Formula & Symmetry & Method & Remark & Result & expt. \\
\hline
SrBi$_5$O$_9$ & P1 & r2SCAN+rVV10 & - & plasma energy ħω_p 1.53 eV; square root of the mean-square Fermi velocity 5.85 ×10⁵ m/s; bulk resistivity × electron mean free path 123 ×10⁻¹⁶ Ω m²; minimum plasma energy ħω_p 0.07 eV; highest plasma frequency ω$_p$ in any direction 2.62 eV; best-axis ρλ 41.8 ×10⁻¹⁶ Ω m² & - \\
LaYRh & P2$_1$/c & r2SCAN meta-GGA & - & second-order elastic constant C$_{44}$ 14.0 GPa; second-order elastic constant C$_{55}$ 20.3 GPa; second-order elastic constant C$_{66}$ 14.5 GPa; second-order elastic constant C$_{15}$ 0.7 GPa; second-order elastic constant C$_{25}$ 0.0 GPa; second-order elastic constant C$_{35}$ 0.0 GPa & - \\
ScZr2Ru2 & Cmcm & r2SCAN meta-GGA & - & density of states at the Fermi level 0.41 per eV per atom & - \\
C$_{18}$S$_2$F$_{10}$ & P-1 & r2SCAN+rVV10 & - & cell volume per atom 12 A^3/atom & volume = 12.09 Å³/atom (90 K, diffraction) \\
PdAuIn & I4mm & r2SCAN meta-GGA & - & Fermi-level DOS including spin-orbit effects 0.34 per eV per atom & - \\
cubic zirconium monophosphide & - & r2SCAN meta-GGA & - & imaginary part of the interband dielectric function at 3 eV 12; imaginary part of the interband dielectric function at 5 eV 9.4 & - \\
Y2Co5B4 & Fmmm & r2SCAN meta-GGA & - & per-atom electron population of the occupied Y(4d) states 2.1; occupied Y 4d band centre relative to E$_F$ -3.24 eV; per-atom electron population of the occupied Co(3d) states 7.8; occupied Co 3d band centre relative to E$_F$ -2.41 eV; per-atom electron population of the occupied B(2p) states 2.6; occupied B 2p band centre relative to E$_F$ -3.98 eV & - \\
Ti6MnCo5 & Immm & r2SCAN meta-GGA & - & bulk modulus K 161 GPa & - \\
BaSnO2 & P21/c & r2SCAN meta-GGA & - & second-order elastic constant C$_{11}$ 86.8 GPa; second-order elastic constant C$_{12}$ 31.2 GPa; second-order elastic constant C$_{13}$ 45.3 GPa; second-order elastic constant C$_{22}$ 76.1 GPa; second-order elastic constant C$_{23}$ 39.2 GPa; second-order elastic constant C$_{33}$ 83.6 GPa & - \\
Ta4WGeB2 & I4/mcm & r2SCAN meta-GGA & metallic, and in good metals electrons carry most of the heat & Pugh's ductility index (B/G) 1.49; longitudinal elastic wave velocity (v$_l$) 5.80 km/s; shear-wave speed c$_s$ 3.45 km/s; mean acoustic wave velocity 3.82 km/s; Debye temperature θ$_D$ 474 K; minimum lattice thermal conductivity 1.2 W/m·K & - \\
NaAlSi3O8 & P-1 & r2SCAN meta-GGA & - & rigidity modulus 36.8 GPa; Young's modulus E 92.0 GPa; Poisson's ratio (μ) 0.25; density 2.63 g/cm3; bulk modulus under hydrostatic loading 57.4 GPa; A$_U$ 1.5 & shear modulus = 36 GPa (Hill average of elastic constants from surface acoustic waves), Young's modulus = 74.9 GPa (albite), Poisson's ratio = 0.272 (Na-feldspar), density = 2.62 g/cm³ (albite, 298 K), bulk modulus = 56.9 GPa (albite, single crystal, 298 K, adiabatic) \\
Ca$_6$In$_2$NF & Fm-3m & r2SCAN meta-GGA & - & net spin moment 0.1 μB/atom & - \\
Mg$_7$Al$_3$ & C2/m & r2SCAN meta-GGA & - & bulk modulus K 50 GPa & - \\
Ni$_6$CuGa$_3$ & P2$_1$/m & r2SCAN meta-GGA & - & mean Ni Bader volume 11.4 Å^3; mean Cu Bader volume 11.0 Å^3; mean Ga Bader volume 11.5 Å^3 & - \\
SrLa$_3$Rh$_8$ & R3m & r2SCAN meta-GGA & - & density of states at the Fermi level 0.60 per eV per atom & - \\
ScRuIrSi2 & I-4m2 & r2SCAN meta-GGA & - & per-atom electron population of the occupied Sc(3d) states 1.7; occupied Sc 3d band centre relative to E$_F$ -2.25 eV; per-atom electron population of the occupied Ru(4d) states 7.6; occupied Ru 4d band centre relative to E$_F$ -2.75 eV; per-atom electron population of the occupied Ir(5d) states 8.1; occupied Ir 5d band centre relative to E$_F$ -3.66 eV & - \\